crystal	space group	system	method	remark	result	experiment
Au<sub>4</sub>Ag<sub>3</sub>Al	#123	(110) surface plane, slab thickness = 10.5 Å	optB88-vdW	doubtful	DOS near E<sub>F</sub> (about ±0.2 eV) 0.310 states/eV per atom	-
BaMg<sub>2</sub>AuSi	#107	(100) surface plane, slab thickness = 4.5 Å	PBEsol	doubtful	DOS near E<sub>F</sub> (about ±0.2 eV) 0.652 states/eV per atom	-
MgS	#216	-	SCAN	-	average volume per atom 22.6 Å³ per atom	MgS (Fm-3m): volume = 17.61 Å³/atom (diffraction)
NbCoTe<sub>2</sub>	#156	-	LDA	-	average electron effective mass 0.74 m0	-
La<sub>2</sub>Pt<sub>4</sub>Ga<sub>3</sub>Al	#115	Pt<sub>La</sub><sup>0</sup>, 30-atom simulation cell	PBEsol	-	DOS near E<sub>F</sub> (about ±0.4 eV) 0.584 states/eV per atom	-
MnCo<sub>2</sub>Ge	#123	-	r²SCAN	-	elastic stiffness constant C<sub>13</sub> 167.9 GPa; elastic stiffness constant C<sub>33</sub> 283.7 GPa; elastic stiffness constant C<sub>44</sub> 147.2 GPa; highest spin moment of any atom 3.242 μB; Voigt-Reuss-Hill Poisson ratio ν<sub>VRH</sub> 0.284	MnCo2Ge (L21, Fm-3m): ordered moment = 3.6 μB (for Mn)
ordered Sn<sub>0.25</sub>Si<sub>0.75</sub>O<sub>2</sub>	#5	V<sub>O</sub><sup>0</sup> (site 3 of 4), 24-atom simulation cell	HSE06@PBE	-	calculated largest gap near E<sub>F</sub> 5.428 eV; calculated HOMO-LUMO energy gap ΔE<sub>HL</sub> 5.428 eV	-
SrCuMnGe<sub>2</sub>	#119	(100) surface plane, slab thickness = 4.2 Å	HISS	-	net magnetic moment μ 0.80 μ_B/atom	-